Simulation summary

At the r²SCAN+D3(BJ)-ATM level, NbW2CN2 (Cm) shows a cell volume per atom of 10.4 Å³ per atom.

According to DFT (LDA), RuIr3O8 (R-3) has a cell volume per atom of 9.4 Å³ per atom.

At the PBEsol+U level, ordered Mg0.25Cd0.75S0.5Se0.5 (Pm) shows a cell volume per atom of 25.9 Å³ per atom.

At the r²SCAN+SOC level, Nb2Pb (I4/mmm) shows a cell volume per atom of 19.8 Å³ per atom.

According to DFT (LDA), HfNb2Ru3N6 (P312) has a cell volume per atom of 10.1 Å³ per atom.

Experimentally, unstrained ZrGeO4 (I41/a) has a volume of 10.41 Å³/atom (diffraction). According to PET-MAD-S 1.6 (machine-learned potential), ZrGeO4 (I41/amd) (biaxially strained by -1% in the (001) plane) has a cell volume per atom of 11.6 Å³ per atom.

According to PBEsol+U, MgZn3O4 (Pm) has a cell volume per atom of 11.3 Å³ per atom.

At the TM level, GaPOTeSe2 (P1) shows a cell volume per atom of 24.7 Å³ per atom.

When SrBi2O6 (P-31m) is measured, the volume is 15.77 Å³/atom (diffraction). According to DFT-PBEsol, SrBi2O6 (P-31m) has a cell volume per atom of 16.0 Å³ per atom.

At the r²SCAN+rVV10 level, MnIn2S2Se2 (P1) shows a cell volume per atom of 26.1 Å³ per atom.

At the HSEsol+SOC level, Ni2AuCd (P4/mmm) (-0.5% uniaxial strain parallel to [100]) shows a cell volume per atom of 13.7 Å³ per atom.

At the r²SCAN+SOC level, Zr4PdAg (Cmmm) shows a cell volume per atom of 20.7 Å³ per atom.

According to r²SCAN+SOC, Pt3Al (Pm-3m) (biaxially strained by +0.8% in the (110) plane) has a cell volume per atom of 14.8 Å³ per atom.

According to PET-OMAD-S (machine-learned potential), Pb4MgS3Se2 (I4mm) has a cell volume per atom of 25.4 Å³ per atom.

At the rVV10 level, NiRe2O8 (P-3m1) (biaxially strained by +1% in the (0001) plane) shows a cell volume per atom of 15.5 Å³ per atom.

At the MS2 level, MoSi2-type Cr2Al (biaxially strained by -1.6% in the (110) plane) shows a cell volume per atom of 12.0 Å³ per atom.